tetragonal tungsten disilicide by HSEsol => isotropic shear modulus 222 GPa, aggregate Young's modulus 515 GPa, ν_iso 0.159, single-crystal elastic constant C11 487 GPa, single-crystal elastic constant C12 131 GPa, single-crystal elastic constant C13 104 GPa; vs lab value: shear modulus = 204 GPa, Young's modulus = 467.9 GPa, Poisson's ratio = 0.14, C11 = 442.8 GPa, C12 = 121.7 GPa, C13 = 81 GPa